hexagonal GeO2: theory against experiment

Formation energy: calculated: SevenNet-0 (machine-learned potential) -1.666 eV/atom; PBEsol -1.661 eV/atom; PW91 -1.595 eV/atom; PBE -1.585 eV/atom; SevenNet-l3i5 (machine-learned potential) -1.615 eV/atom; WC -1.581 eV/atom; SCAN -1.783 eV/atom; SevenNet-l3i5+D3(BJ) (machine-learned potential) -1.652 eV/atom; revPBE+D3 -1.41 eV/atom; MACE-MPA-0+D3(BJ) (machine-learned potential) -1.827 eV/atom; HSE06 -1.684 eV/atom; r2SCAN -1.76 eV/atom; LDA -1.895 eV/atom; r2SCAN+rVV10 -1.801 eV/atom | lab: -131.7 kcal/mol, or -1.904 eV/atom (formation enthalpy, quartz type); -550 kJ/mol, or -1.9 eV/atom (formation enthalpy, 298 K, thermochemical tables)
Cohesive energy: calculated: r2SCAN 4.95 eV/atom; r2SCAN+rVV10 5.05 eV/atom; PBE 4.91 eV/atom | lab: 4.9094 eV per atom (hexagonal, 0 K)
Lattice constant a: calculated: LDA 4.889 Å; PBE 5.088 Å; PBEsol 4.987 Å; r2SCAN 4.989 Å | lab: 4.987 Å (alpha-quartz type, 300 K, diffraction)